Computed values

[r2SCAN meta-GGA] Ni2N (P4/mmm): energy of formation = 0.09 eV per atom
[r2SCAN+rVV10] MoNi3As3 (No. 12): volume = 13.9 Å³ per atom
[r2SCAN+U] nickel manganite (No. 8): volume = 10.7 Å³ per atom [measured: NiMn2O4 (Fd-3m): volume 10.77 Å³/atom (diffraction)]
[r2SCAN meta-GGA] Nb2N3 (No. 62), (100) surface plane: work function = 5.41 eV
[r2SCAN+U] MgNi3Mn2O8 (No. 44): volume = 10.2 Å³ per atom
[r2SCAN+rVV10] Lu2In3P5 (No. 6), ISPIN = 1: volume = 23.5 Å³ per atom
[r2SCAN+rVV10] BiPtTiO6 (No. 149): energy of formation = -1.70 eV per atom
[r2SCAN meta-GGA] Mn6CoOs2 (C2/m) (remark: the magnetic order is undecided): largest atomic moment = 3.43 μB, magnetisation = 0.00 T, size of the spin polarisation at Fermi level = 0.00 %, lead of parallel spins over the best other order = -152 meV per magnetic atom